Simulation summary

We ran revM11 on GaNaAs (space group C2/m) and found that its calculated smallest direct gap is 4.631 eV. When PbZn4Se5 (space group I-4m2) is calculated with AM05, the directionally averaged hole effective mass (harmonic mean) is 0.262 m_0. When CsRbMgI₄ (cesium rubidium magnesium iodide) (space group No. 63) is calculated with PBEsol, the electron effective mass m* is 0.43 m_0. We ran SevenNet-l3i5 (machine-learned potential) on Co<sub>7</sub>Nb<sub>6</sub> mu phase and found that its average volume per atom is 13.8 A^3/atom. When MoV<sub>4</sub>Ge<sub>3</sub> (space group I4/mcm) is calculated with PET-MAD-S 1.6 (machine-learned potential), the wavenumber of the lowest-lying optical phonon at the Brillouin zone centre (negative if imaginary) is 87.52 1/cm. We ran v2-sregTM on In<sub>2</sub>CoS<sub>4</sub> (space group I-4) and found that its magnetic moment is 0.43 μB per atom. We ran r2SCAN on CrRbI<sub>3</sub> (space group C2/m) (collinear AFM, moments changing sign from one (001) plane to the next) (remark: doubtful: it includes the strain energy of another functional's geometry) and found that its energy relative to the FM-initialized state is -17.31 meV per Cr atom. When PbZn5S4Te2 (space group R3) is calculated with SevenNet-l3i5 (machine-learned potential), the G<sub>VRH</sub> is 15.91 GPa, the Hill-averaged Young's modulus is 43.08 GPa, the elastic modulus C<sub>11</sub> is 73.40 GPa, the elastic modulus C<sub>12</sub> is 42.75 GPa, the elastic modulus C<sub>13</sub> is 33.41 GPa and the elastic modulus C<sub>33</sub> is 75.99 GPa. We ran MACE-MPA-0 (machine-learned potential) on CaZn3In (space group I4mm) (-2% biaxial strain in the (100) plane) and found that its total energy per atom referenced to zero strain is 4.219 meV per atom and its average in-plane stress (tensile positive) is -1.587 GPa. We ran LDA+U on monoclinic MnC₂N₂S₂ (space group C2/m, #12) (spiral magnetic structure, 120° turn angle) and found that its magnetic moment is 0.00 μB per atom. We ran SevenNet-l3i5 (machine-learned potential) on Mg<sub>6</sub>AuCu<sub>3</sub> (space group Amm2) (remark: without LO-TO splitting) and found that its highest-frequency Γ mode without LO–TO splitting is 253 1/cm. We ran PBEsol on InLuO<sub>3</sub> (space group R3c) and found that its E<sub>f</sub> is -2.58 eV/atom. When HgZn<sub>2</sub>S<sub>2</sub>Te (space group Cm) is calculated with PET-MAD-S 1.6 (machine-learned potential) (remark: without LO-TO splitting), the highest-frequency Γ mode without LO–TO splitting is 312 1/cm. When In4GaAs3Sb2 (space group Imm2) (+1.5% biaxial strain in the (010) plane) is calculated with PBEsol, the average volume per atom is 24.2 A^3/atom. We ran HSE06+D3(BJ) on SnIrS<sub>4</sub> (space group P2/m) and found that its bulk modulus B<sub>0</sub> is 78 GPa. We ran SevenNet-0 (machine-learned potential) on In<sub>3</sub>MgCa<sub>3</sub>Sr (space group R-3m) (50% unlike-species pairs, R-3m ordering) and found that its average volume per atom is 30.4 A^3/atom. We ran HSE06 on Ag4SnSiS2Te4 (space group Cm) (+3.6% uniaxial strain along [010]) and found that its longest center-to-vertex distance in the Si coordination polyhedron is 2.488 Å and its average Poisson strain is -1.280 %. We ran r2SCAN on Li2BeSnSe4 (space group I-4) (at 0.5 GPa) and found that its average volume per atom is 22.7 A^3/atom. When ordered ScSi<sub>0.25</sub>Ge<sub>0.75</sub> (space group Cm) (ordered, space group Cm) is calculated with PBEsol, the calculated E<sub>gap</sub> is 0.00 eV. We ran GFN1-xTB (tight binding) on W2Mo2SSe7 (space group P3m1) (remark: doubtful: it relaxed to a cell whose proportions differ from the given one's by over 8%) and found that its average volume per atom is 19.0 A^3/atom. When unstrained Bi2O2Se (body-centred tetragonal, I4/mmm) is measured, the electron mass is 0.14 m_e (single crystal, in the basal plane, 10 K, ARPES). We ran HSE06 on bismuth oxyselenide (space group I4/mmm) (uniaxial strain ε = -0.75% along [100]) and found that its electron effective mass m* is 0.19 m_0. When Nb<sub>3</sub>RuC<sub>2</sub>N<sub>2</sub> (space group P3m1) is calculated with GAM, the E<sub>f</sub> is 0.17 eV/atom. When InCdCsCl<sub>6</sub> (space group P312) is calculated with r2SCAN, the E<sub>f</sub> is -1.60 eV/atom. We ran HSE06 on MoW<sub>2</sub>SiC<sub>4</sub> (space group P3m1) (-3% biaxial (0001) strain at constant perpendicular cell length) and found that its density of states within about 0.4 eV of the Fermi energy is 0.357 states/eV per atom. We ran r2SCAN on LuFeSi (space group Pnma) and found that its density of states within about 0.4 eV of the Fermi energy is 0.960 states/eV per atom. Experiment gives HgAg2S2 (P21/c) a volume of 20.34 Å³/atom (diffraction). When imiterite HgAg<sub>2</sub>S<sub>2</sub> is calculated with r2SCAN, the average volume per atom is 20.8 A^3/atom. When Ca3SiO (space group Pnma) is calculated with vdW-DF2, the E<sub>f</sub> is -1.66 eV/atom. We ran PBEsol on hexagonal Y<sub>3</sub>MnAl<sub>3</sub>SiGe (space group #174) (alternating spin-up and spin-down (0001) planes) and found that its average volume per atom is 18.9 A^3/atom. We ran MACE-MPA-0 (machine-learned potential) on Sb3AlN2As2 (space group P3m1) and found that its average volume per atom is 23.0 A^3/atom. When C<sub>10</sub>H<sub>8</sub>Cl<sub>2</sub>F<sub>2</sub>N<sub>2</sub>Pt (space group P-1) (under an applied pressure of 1.5 GPa) is calculated with r2SCAN+D3(BJ)-ATM+SOC, the calculated E<sub>gap</sub> is 2.37 eV. We ran r2SCAN on VNbS2Se2 (space group P-3m1) (remark: doubtful: it includes the strain energy of another functional's geometry) and found that its E<sub>f</sub> is -0.97 eV/atom. Experiment gives SiO2 (P3221) a volume of 12.58 Å³/atom (298 K, diffraction). We ran non-SCC DFTB (tight binding) on alpha-quartz SiO2 (space group P3221) and found that its average volume per atom is 12.3 A^3/atom.